First-principles data

Compound	Space group	System	experiment	Method	Remark	Computed energy band gap [eV]
Ba2Au2HfS5	C2/m	-	-	r2SCAN+rVV10	doubtful: this method may have relaxed the cell to another structure than the given one	0.00
cubic NS2	Im-3, No. 204	-	-	r2SCAN+D3(BJ)	-	0.26
tetragonal UGeSe	I4/mmm, No. 139	uniaxial strain ∥ [001]: +1.5%, transverse dimensions constant	-	mBEEF	-	0.00
monoclinic Hf3TiRh4Si4	Pm, No. 6	-	-	HSE12	-	0.00
orthorhombic Ca2Ga2O5	Ima2, No. 46	(001) biaxial strain, ε = -1%	-	PBEsol	-	2.50
cubic La2AgHg	Fm-3m, No. 225	-	-	HSE06	-	0.00
thiourea (CH4N2S)	Pnma, No. 62	at 4.5 gigapascals	-	HSE06+D3	-	4.21
rhombohedral CsTmS2	R-3m, No. 166	(0001) biaxial strain, ε = +2%	-	r2SCANh	-	0.00
triclinic C8H10N14O4	P-1, No. 2	-	-	vdW-DF	-	2.10
rhombohedral FrNa2Ag3Sb2	R-3m, No. 166	-	-	DD-PBE0	-	0.76
monoclinic TiSeS4	P2/m, No. 10	-	-	rev-vdW-DF2	-	0.51
monoclinic sodium hydrogen selenide (NaHSe)	C2/m, No. 12	-	-	LDA	doubtful: it relaxed to a cell whose proportions differ from the given one's by over 8%	2.04
rhombohedral Pb4Se3Te	R3m, No. 160	-	-	HSE06	-	1.16
LiAlSe2	Aem2	-	LiAlSe2 (Pna21): band gap 3.6 eV (powder, optical band gap)	HSE06	-	2.67
monoclinic BaCa2Ag3O6	C2/m, No. 12	-	-	rSCAN	-	0.00
orthorhombic lanthanum tantalate	-	under +2.25% shear between [001] and [100]	-	HSE06	-	4.96